RuRh₃Al₄ (P4/mmm) by DFT-LDA => calculated energy band gap 0.00 eV
Ag3AsO4 (P-43n), +3% biaxial strain in the (001) plane, other dimensions held by HSE => calculated energy band gap 1.27 eV; vs experiment: unstrained Ag3AsO4 (P-43n): band gap = 1.55 eV (powder, diffuse reflectance)
scheelite SrWO₄ (I4₁/a), ε_[110] = -0.75%, uniaxial by GLLB-SC => calculated energy band gap 6.99 eV
HfTeS₄ (C2/m) by HISS+SOC => calculated energy band gap 1.55 eV
KAlS₂ (C2) by PBE0 => calculated energy band gap 5.11 eV
Cr3Si-type Nb₃Si, (001)-plane biaxial strain: +2% by rev-vdW-DF2 => calculated energy band gap 0.00 eV; vs experiment: unstrained Nb3Si (A15, Pm-3n): band gap = 0 eV (a metal, no gap)
Mo₄Pd (Fmmm) by r²SCAN => calculated energy band gap 0.00 eV
CsKAuAs (Ama2) by HSE => calculated energy band gap 1.71 eV